DFT results

According to DFT (PBEsol), BaTiV2O8 in P-3m1 (remark: doubtful) has a hole mass (harmonic mean over directions) of 2.167 m_e. At the vdW-DF2 level, TiPtTe4 in P-3m1, no. 164 shows a density of states within about 0.2 eV of the Fermi level of 0.557 states/eV per atom. At the r2SCAN meta-GGA level, RbKCaSnO4 in P2/m, no. 10 (-3% isotropic strain within the (001) plane) shows a longest distance from Rb to its first shell of neighbours of 2.862 Å and a strain normal to the (001) plane of 1.520 %. At the r2SCAN meta-GGA level, SrBi2O6 in P-31m (+4.5% biaxial strain in the (10-10) plane) shows a volume of 16.9 Å³/atom. When unstrained SrBi2O6 (P-31m) is measured, the volume is 15.77 Å³/atom (diffraction).